Simulation summary

| Compound | Space group | System | Method | V/N [Å³/atom] | measured |
|---|---|---|---|---|---|
| ScMg2Ni | I4/mmm, tetragonal | - | DFT (r2SCAN) | 18.7 | - |
| CaIn2P2 | P6_3/mmc, hexagonal | - | r2SCAN+rVV10 | 24.5 | volume = 24.39 Å³/atom (90 K, diffraction) |
| Ba3Fe2O6 | P2_1/c, monoclinic | - | DFT (r2SCAN) | 16.5 | - |
| La2Be2O5 | C2/c | - | DFT (r2SCAN) | 11.4 | - |
| NdPd2As2 | I4/mmm, tetragonal | - | DFT (r2SCAN) | 19.1 | - |
| AgNb2S4 | P3m1, trigonal | - | r2SCAN+rVV10 | 18.8 | - |
| Ti6Sn2N | P-3m1, trigonal | spin polarisation off | DFT (r2SCAN) | 16.1 | - |
| Cr7TiO12 | P1, triclinic | - | DFT (r2SCAN) | 9.8 | - |
| Cu3GeP7 | P2_1/m, monoclinic | - | DFT (r2SCAN) | 16.5 | - |
| L10 PtCd | - | - | DFT (r2SCAN) | 17.0 | - |
| Ho12Si5S28 | P1, triclinic | - | hybrid DFT (HSE06) | 20.7 | - |
| Sr3Ir | R-3, rhombohedral | - | r2SCAN+rVV10 | 42.2 | - |
| LuFe4Ge2 | Pnnm, orthorhombic | - | DFT (r2SCAN) | 14.6 | - |
| SrTi(PO4)2 | C2/c, monoclinic | - | r2SCAN+rVV10 | 12.8 | volume = 12.90 Å³/atom (293 K, diffraction) |
| Ba5PbTa36O96 | C2 | - | DFT (r2SCAN) | 13.1 | - |
| HfGe7F32 | I-43m | no spin | optB86b-vdW | 15.5 | - |